DFT results

aluminum hydride (AlH₃) (R-3c, No. 167) | GW (G₀W₀@PBE) | calculated smallest direct gap 4.395 eV; vs experimental value: optical gap 3.72 eV (powder, UV-vis diffuse reflectance absorption edge)
monoclinic hafnium oxide (P2₁/c, No. 14), +0.5% (010) biaxial strain | HSE06@PBE | calculated smallest direct gap 5.938 eV; vs experimental value: unstrained HfO2 (monoclinic, P21/c): smallest direct gap 5.61 eV (powder, 300 K, diffuse reflectance)
MgGeO3 (C2/m), on the lattice of MgSiO3 | PBE0 | calculated smallest direct gap 5.672 eV; vs experimental value: unstrained MgGeO3 (Pbca): optical gap 5.68 eV (polycrystal, 295 K, diffuse reflectance)
GaInP₂ (P3m1, No. 156) | PBEsol+SOC | calculated smallest direct gap 0.582 eV; vs experimental value: GaInP2 (alloy, F-43m): band gap 1.9 eV (295 K)
Ba₃Nb₂O₉Sr (P6₃/mmc, No. 194), external pressure of 6 GPa | LAK | calculated smallest direct gap 3.972 eV
rock-salt PbTe (Fm-3m), +0.5% uniaxial strain along [001] | PW91 | calculated smallest direct gap 0.782 eV; vs experimental value: unstrained PbTe (rocksalt, Fm-3m): smallest direct gap 0.32 eV (300 K)
HfO₆Pb₂Ti (R3m, No. 160) | r²SCAN | calculated smallest direct gap 3.095 eV
Br₆PTl₃ (Fm-3m, No. 225) | PBE0@PBE | calculated smallest direct gap 1.766 eV